AgAlS₂ [P3m1, #156] (-1% (101̄0) biaxial strain) was studied in B1WC, where its calculated min. direct gap equals 2.998 eV. Experiment gives unstrained AgAlS2 (I-42d) a band gap of 3.13 eV (single crystal, room-temperature gap).
Within HSE06 hybrid DFT, BeZnTe₂ [R3m, #160] (+4.5% (0001) biaxial strain) is found to have a calculated min. direct gap of 2.404 eV.
Within GW (G0W0 from HSE06), In₂GaN₃ [P3̄m1, #164] (uniaxial ε_[0001] = +1.5%, ε_⊥ = 0) is found to have a calculated min. direct gap of 1.509 eV.
Within WC, ordered Mg₀.₅Zn₀.₅O [I4₁/amd, #141] (-2.25% biaxial strain in (001), no Poisson relaxation) is found to have a calculated min. direct gap of 3.399 eV. In the lab, Mg0.5Zn0.5O (alloy, P63mc) shows a band gap of 4.5 eV (film).
Within DD-r²SCANH, ordered Ga₀.₅Al₀.₅N [R3m, #160] (+3.6% (0001) biaxial strain) is found to have a calculated min. direct gap of 3.913 eV.
Within DSH, chalcopyrite MgSiP₂ (shear strain of +2.25% between the [100] and [001] directions) is found to have a calculated min. direct gap of 2.167 eV. When unstrained MgSiP2 (I-42d) is measured, the band gap is 2.2 eV.
Within r2SCAN meta-GGA, B7N4As3 [I-4m2] (on the lattice of B7N4P3) (remark: doubtful: the gap is so narrow that the bands may be crossed or inverted) is found to have a calculated min. direct gap of 0.051 eV.
Within GGA-PBEsol, Cd₂Si₂P₃As [C2, #5] (in the Mg₂Si₂P₃As lattice) is found to have a calculated min. direct gap of 0.899 eV.
Within HSE06 hybrid DFT, NaBa₂AgBr₆ [R3, #146] (under 1 GPa pressure) is found to have a calculated min. direct gap of 4.340 eV.
Within SCAN0, K₂PtS₂ [Cmc2₁, #36] is found to have a calculated min. direct gap of 3.900 eV.
MgZn₂WN₄ [I4̄2m, #121] was studied in M11, where its calculated min. direct gap equals 8.926 eV.
Within B3PW91, KScSe₂ [R3̄m, #166] is found to have a calculated min. direct gap of 3.431 eV.
Within r2SCAN meta-GGA, Li₂LaAlO₄ [I4̄2m, #121] is found to have a calculated min. direct gap of 5.538 eV.
MgCd2S3 [P-3m1] was studied in HSE06 hybrid DFT, where its calculated min. direct gap equals 2.522 eV.
ordered In₀.₅Al₀.₅N [P3m1, #156] was studied in HSE06@PBE, where its calculated min. direct gap equals 2.052 eV. Experiment gives In0.5Al0.5N (alloy, wurtzite, P63mc) an optical gap of 2.56 eV (film, sputtered on sapphire, degenerate n-type 10^20-10^21 cm-3, Burstein-Moss shifted).
CuAl₃P₂Se₂ [P4̄m2, #115] (+2% (001) biaxial strain) was studied in HSE06 hybrid DFT, where its calculated min. direct gap equals 1.902 eV.
In₂Ga₂AsSb₃ [P4̄m2, #115] (in the In₂Al₂AsSb₃ lattice) was studied in HSEsol, where its calculated min. direct gap equals 0.295 eV.
Au₂SiS₃ [Cc, #9] was studied in evGW0@r²SCAN, where its calculated min. direct gap equals 3.275 eV.
Within SOGGA11-X, KNa2Au3SbP [R3m] (-1.6% biaxial strain in the (0001) plane) is found to have a calculated min. direct gap of 2.197 eV.
AuGaI₄ [I4̄, #82] was studied in GW (G0W0 from r²SCAN), where its calculated min. direct gap equals 3.432 eV.
Within HSE06 hybrid DFT, LiLaS₂ [P3̄m1, #164] is found to have a calculated min. direct gap of 3.250 eV.
Cd₄Zn₃S₅Te₂ [R3m, #160] was studied in r²SCAN+D3(BJ) (remark: doubtful: the gap is so narrow that the bands may be crossed or inverted), where its calculated min. direct gap equals 0.050 eV.
Within N12, Cd₂Zn₃S₂Te₃ [R3m, #160] (+0.8% (0001) biaxial strain) is found to have a calculated min. direct gap of 0.319 eV.
Within HSE06 hybrid DFT, Zr₃S₅Se [R3, #146] is found to have a calculated min. direct gap of 2.107 eV.
Cd2Zn2S3Se [Cmm2] (+3.6% uniaxial strain along [010], other dimensions held) was studied in GGA-PBEsol, where its calculated min. direct gap equals 0.956 eV.
ordered Sn₀.₅Ge₀.₅O₂ [Pmn2₁, #31] was studied in HSE06 hybrid DFT, where its calculated min. direct gap equals 3.006 eV.
Within r²SCAN+D3(BJ), CsNaCdTe₂ [I4̄m2, #119] is found to have a calculated min. direct gap of 1.703 eV.
ordered Ga₀.₄Al₀.₆P [Imm2, #44] (in the Ga₂Al₃As₅ lattice) was studied in GGA-PBEsol, where its calculated min. direct gap equals 1.582 eV.
Within HSE06 hybrid DFT, SnGeSi₄ [P3m1, #156] (under 2 GPa pressure) is found to have a calculated min. direct gap of 0.999 eV.
ScAlN2 [Pmc21] was studied in GLLB-SC, where its calculated min. direct gap equals 3.868 eV.
RbTlIn2Cl4 [P2/m] (+3.6% biaxial strain in the (010) plane) was studied in HSE06 hybrid DFT, where its calculated min. direct gap equals 2.907 eV.
WMo₃S₆Te₂ [P3m1, #156] was studied in HSE06 hybrid DFT, where its calculated min. direct gap equals 1.691 eV.